Calculated properties

According to hybrid DFT (HSE06), TlLaP2Se6 [P21/c] has a theoretical smallest direct band-gap energy Eg,dir of 2.69 eV. At the hybrid DFT (HSE06) level, YTiO3Cl [P4/nmm] shows a theoretical smallest direct band-gap energy Eg,dir of 4.11 eV. At the hybrid DFT (HSE06) level, BaIn2Se4 [No. 62] shows a theoretical smallest direct band-gap energy Eg,dir of 1.27 eV. In the lab, BaIn2Se4 (Fddd) shows a band gap of 2.62 eV (single crystal, 11 K, optical energy gap). According to hybrid DFT (HSE06), RbLiZnO2 [No. 119] has a theoretical smallest direct band-gap energy Eg,dir of 4.03 eV. According to hybrid DFT (HSE06), KCuZrTe3 [No. 63] has a theoretical smallest direct band-gap energy Eg,dir of 0.23 eV. According to hybrid DFT (HSE06), MgCdPtO4 [No. 74] has a theoretical smallest direct band-gap energy Eg,dir of 2.67 eV. At the hybrid DFT (HSE06) level, RbCu2I3 [No. 63] shows a theoretical smallest direct band-gap energy Eg,dir of 3.60 eV. At the hybrid DFT (HSE06) level, CsYMgTe3 [No. 63] shows a theoretical smallest direct band-gap energy Eg,dir of 2.58 eV. According to hybrid DFT (HSE06), orthorhombic RbH2AsO4 has a theoretical smallest direct band-gap energy Eg,dir of 6.05 eV. At the hybrid DFT (HSE06) level, SrO [P63/mmc] shows a theoretical smallest direct band-gap energy Eg,dir of 4.03 eV. Experiment gives SrO (NaCl structure, Fm-3m) a smallest direct gap of 5.79 eV (2 K, at X). According to hybrid DFT (HSE06), AlGe2Se [No. 164] has a theoretical smallest direct band-gap energy Eg,dir of 1.10 eV. According to hybrid DFT (HSE06), FeTeS [No. 198] has a theoretical smallest direct band-gap energy Eg,dir of 1.70 eV. According to HSE06+D3, PSeCl [P21/c] has a theoretical smallest direct band-gap energy Eg,dir of 2.89 eV, a mass density of 3.12 g/cm^3 and an energy relative to competing phases of 57 meV/atom. According to hybrid DFT (HSE06), InGa2Al2Sb5 [No. 160] has a theoretical smallest direct band-gap energy Eg,dir of 0.61 eV. According to hybrid DFT (HSE06), RbSnCl3 [No. 63] has a theoretical smallest direct band-gap energy Eg,dir of 3.29 eV. According to hybrid DFT (HSE06), Li2AcSbS4 [No. 5] has a theoretical smallest direct band-gap energy Eg,dir of 1.97 eV, a mass density of 4.32 g/cm^3 and an energy relative to competing phases of 51 meV/atom. According to hybrid DFT (HSE06), TlBiSe2 [No. 160] has a theoretical smallest direct band-gap energy Eg,dir of 0.66 eV. At the hybrid DFT (HSE06) level, MoO2(OH) [No. 1] shows a theoretical smallest direct band-gap energy Eg,dir of 1.64 eV. According to DFT (r2SCAN), BaTiOF4 [C2] has a theoretical smallest direct band-gap energy Eg,dir of 4.56 eV. At the hybrid DFT (HSE06) level, NaGaBr3 [No. 148] shows a theoretical smallest direct band-gap energy Eg,dir of 4.03 eV. At the hybrid DFT (HSE06) level, sulvanite-type Cu3TaS4 shows a theoretical smallest direct band-gap energy Eg,dir of 3.43 eV. At the hybrid DFT (HSE06) level, AuAlGeS4 [No. 82] shows a theoretical smallest direct band-gap energy Eg,dir of 2.78 eV and a theoretical Eg (with SOC) of 2.47 eV. According to hybrid DFT (HSE06), AgTaO3 [No. 167] has a theoretical smallest direct band-gap energy Eg,dir of 3.51 eV. According to hybrid DFT (HSE06), NaBiTe2 [No. 166] has a theoretical smallest direct band-gap energy Eg,dir of 1.90 eV, a mass density of 6.17 g/cm^3 and an energy relative to competing phases of -49 meV/atom.